DFT results

We ran the study of doping limits (r2SCAN, against HSE06's band edges) on cubic Lu2Ge2O7 and found that its p-type doping limit above the valence-band top is 1.26 eV and its n-type doping limit below the conduction-band bottom is 0.97 eV. When orthorhombic La3SmNi4 (space group Pmm2) is calculated with DFT-r2SCAN, the bulk modulus is 58 GPa. When a substitutional Rb impurity at the Sr site in tetragonal SrCu2O2 (space group I41/amd) is calculated with the study of a defect in HSE06 (with r2SCAN's lattice and size correction), the defect's acceptor level by HSE06, above the valence-band top is 0.60 eV and the defect's deepest level by HSE06, from the nearer band edge is 0.60 eV. We ran DFT-HSE06 on tetragonal LiInO2 and found that its computed least direct gap is 4.15 eV, its computed band gap with spin-orbit coupling is 3.40 eV, its density is 5.84 g/cm³ and its energy above competing phases is -35 meV/atom. Measurements on it find an optical gap of 4.0 eV (from a Tauc plot, at an unstated temperature, by diffuse reflectance, on a powder). We ran DFT-r2SCAN on the (010) surface of CsTiNb2W8Si22N44 (space group Pm) and found that its surface energy is 0.06 J/m². We ran DFT-r2SCAN on trigonal SnTe2 (space group P-3m1) and found that its density is 6.20 g/cm³, its energy above competing phases is 25 meV/atom, its cohesive energy is 2.76 eV/atom and its states at Fermi level is 0.36 per eV per atom. We ran optB86b-vdW on 2H-NbS2 and found that its volume is 19.0 Å³ per atom. We ran r2SCAN+rVV10 on Tl4In3AlS8 (space group P63/mmc) and found that its bulk modulus is 59 GPa.